| formula | symmetry | case | theory | remark | maximum zone-center phonon frequency (no LO-TO splitting) [cm-1] | experiment |
|---|---|---|---|---|---|---|
| hexagonal W2MoN3 | P-6m2 | - | MACE-MPA-0 (machine-learned potential) | without LO-TO splitting | 582 | - |
| trigonal W2SSe3 | P-3m1 | - | PBE+D3(BJ) | without LO-TO splitting | 413 | - |
| trigonal HfVCN | P3m1 | - | SevenNet-l3i5 (machine-learned potential) | without LO-TO splitting | 821 | - |
| trigonal LiBSe2 | P3m1 | - | LDA | without LO-TO splitting | 798 | - |
| Nb2CSb MAX phase | P63/mmc | - | MACE-MPA-0 (machine-learned potential) | without LO-TO splitting | 500 | - |
| rock-salt ScN | - | on the lattice of HfN | SevenNet-0 (machine-learned potential) | without LO-TO splitting | 204 | ScN (Fm-3m): highest zone-centre phonon = 340.7 cm⁻¹ (film, spectroscopic ellipsometry) |
| hcp Pt | P6_3/mmc | - | PBE+rVV10L | without LO-TO splitting | 176 | - |
| B1 ScS | - | +2% biaxial strain in the (001) plane | PBEsol | without LO-TO splitting | 338 | - |
| orthorhombic InGaAsSb | Pmm2 | +1.5% biaxial strain in the (001) plane | PET-MAD-S 1.6 (machine-learned potential) | without LO-TO splitting | 220 | - |
| B2 CoAl | Pm-3m | - | revPBE | without LO-TO splitting | 323 | - |
| L10 AuAg | P4/mmm | +1.5% uniaxial strain along [100] | PBE+D3(BJ) | without LO-TO splitting | 170 | - |
| trigonal FeCo8Ni | P3m1 | - | EAM (force field) | without LO-TO splitting | 317 | - |
| trigonal In2AsSb | P3m1 | - | PET-MAD-S 1.6 (machine-learned potential) | without LO-TO splitting | 205 | - |
| orthorhombic ZrSiO4 | Cmmm | - | rigid-ion Morse (force field) | without LO-TO splitting | 978 | ZrSiO4 (zircon, tetragonal, I41/amd): highest zone-centre phonon = 1008 cm⁻¹ (Raman spectroscopy) |
| CoRu3GeSi3 | Pm | - | PET-OMat-S (machine-learned potential) | without LO-TO splitting | 428 | - |
| rock-salt TiC | Fm-3m | - | MACE-MPA-0 (machine-learned potential) | without LO-TO splitting | 461 | - |
| monoclinic GeSi3 | P2/m | +0.5% uniaxial strain along [100] | PET-OMAD-S (machine-learned potential) | without LO-TO splitting | 487 | Si0.75Ge0.25 (diamond-type random alloy, Fd-3m): highest zone-centre phonon = 502 cm⁻¹ (film, 300 K, Raman scattering) |
| RhAgCuAl | F-43m | - | SevenNet-0 (machine-learned potential) | without LO-TO splitting | 229 | - |
| beta-LiAl | Fd-3m | +1% biaxial strain in the (111) plane | PBEsol | without LO-TO splitting | 374 | - |
| orthorhombic TaNbN2 | Imm2 | - | PET-OMat-S (machine-learned potential) | without LO-TO splitting | 572 | - |
| orthorhombic LaYAl2O6 | Imm2 | - | r2SCAN | without LO-TO splitting | 763 | - |
| orthorhombic GeC2O6 | C222 | - | MACE-MPA-0 (machine-learned potential) | without LO-TO splitting | 1123 | - |
| cubic Cu4InBi | F-43m | - | PET-OMat-S (machine-learned potential) | without LO-TO splitting | 226 | - |
| 2H-SnS2 | P-3m1 | - | PBE+D3(BJ) | without LO-TO splitting | 331 | highest zone-centre phonon = 339 cm⁻¹ (single crystal, room-temperature far-infrared reflectivity) |
| hexagonal NbW2MoS8 | P-6m2 | - | GFN1-xTB (tight binding) | without LO-TO splitting | 441 | - |
| rhombohedral ScTaC2 | R-3m | - | PET-OMAD-S (machine-learned potential) | without LO-TO splitting | 715 | - |
| tetragonal Sr2ZrNbO6 | P4/mmm | - | MACE-MPA-0 (machine-learned potential) | without LO-TO splitting | 653 | - |
| SnSe | - | 2D slab, +2.4% biaxial strain in its plane | SevenNet-0 (machine-learned potential) | without LO-TO splitting | 158 | - |
| trigonal GaAlAsSb | P3m1 | -2% biaxial strain in the (0001) plane | PET-OMAD-S (machine-learned potential) | without LO-TO splitting | 337 | - |
| BaTiO2S | Pmm2 | -2.4% biaxial strain in the (010) plane, other dimensions held | MACE-MPA-0+D3(BJ) (machine-learned potential) | without LO-TO splitting | 698 | - |
| Cd5Zn3Te8 | Cm | - | Stillinger-Weber (force field) | without LO-TO splitting | 261 | - |
| rhombohedral AgNO3 | R-3c | on the lattice of NaNO3 | PBE | without LO-TO splitting | 1264 | - |